## orthorhombic FeNbO4 (Pmma)
r²SCAN+U results
crystal density: 4.71 g/cm³
energy above the convex hull of competing phases: 86 meV atom⁻¹

## brownmillerite Ba2In2O5
HSE06 results
calculated direct band gap: 2.19 eV
calculated E_gap with SO coupling: 2.19 eV
experiment: optical gap 2.94 eV (at an unstated temperature, by diffuse reflectance spectroscopy, on a polycrystal)

## NaBi2OS2Cl (P4/nmm)
r²SCAN+rVV10 results
crystal density: 6.07 g/cm³
energy above the convex hull of competing phases: 7 meV atom⁻¹
cohesive energy Ec: 3.53 eV/atom

## hexagonal Au7Sn3Y3 (P63/m)
r2SCAN results
bulk elastic modulus: 95 GPa

## orthorhombic BaCu2Se4Sn (Ama2)
r²SCAN+rVV10 results
ΔHf: -0.9 eV/atom

## Li2RhZn (F-43m)
r2SCAN results
ΔHf: -0.3 eV/atom

## LBO (B3LiO5), (210) surface plane
r2SCAN results
surface energy σ: 0.8 J/m²

## magnesiochromite (Cr2MgO4)
r²SCAN+U results
magnetic moment per atom: 0.0 μ_B/atom

## monoclinic Hf2Li12Mg3N18Zr7 (C2/m)
r2SCAN results
V/N: 10 Å³/atom

## hexagonal C5TiW4 (P63/mmc)
r2SCAN results
ΔHf: -0.4 eV/atom

## monoclinic Cl12HfMo6S14 (C2/m)
r²SCAN+D4 results
crystal density: 3.43 g/cm³

## orthorhombic ordered Hf0.5Ti0.5W2Au (Pmma)
r2SCAN results
ΔHf: -0.2 eV/atom

## MnGa4 (Im-3m)
r2SCAN results
crystal density: 6.42 g/cm³
energy above the convex hull of competing phases: -36 meV atom⁻¹
cohesive energy Ec: 3.06 eV/atom
DOS at EF: 0.22 per eV per atom

## monoclinic Ag24Ca7CuF48 (Cm)
r2SCAN results
magnetic moment per atom: 0.1 μ_B/atom

## cubic CuNb6Te(321) surface (Pm-3)
r2SCAN results
work function φ: 3.8 eV

## tetragonal Nb2O6Rh(001) surface (P42/mnm)
r2SCAN results
surface energy σ: 0.8 J/m²

## monoclinic BCuF6 (P21/c)
r²SCAN+rVV10 results
bulk elastic modulus: 28 GPa

## orthorhombic Cs2S2TeTi(001) surface (Cmcm)
r2SCAN results
remark: may be polar
surface energy σ: 0.6 J/m²

## hexagonal C3Hf3NZr (P63mc)
r2SCAN results
elongation of the equilibrium morphology: 1.41
flatness of the Wulff construction: 1
relative area of the most exposed facet family in the Wulff construction: 44 %
weighted surface energy γ̄ (Wulff shape): 2.53 J/m²
energy of formation of a 5 nm nanocrystal: -1.026 eV/atom
sphericity of the Wulff shape: 0.92

## monoclinic GaHgLiS3 (Cc)
HSE06 results
calculated direct band gap: 2.82 eV
calculated E_gap with SO coupling: 2.80 eV
crystal density: 4.72 g/cm³
energy above the convex hull of competing phases: 12 meV atom⁻¹

## Ti5SiSb3 (Cmcm)
r2SCAN results
V/N: 18 Å³/atom

## Zr7Ta2N9 (Fm-3m)
r2SCAN results
calculated bandgap energy: 0.0 eV

## Cu3Ga (Pmmn)
r2SCAN results
V/N: 12 Å³/atom

## monoclinic BiCsSTe (P21/c)
r²SCAN+rVV10 results
bulk elastic modulus: 24 GPa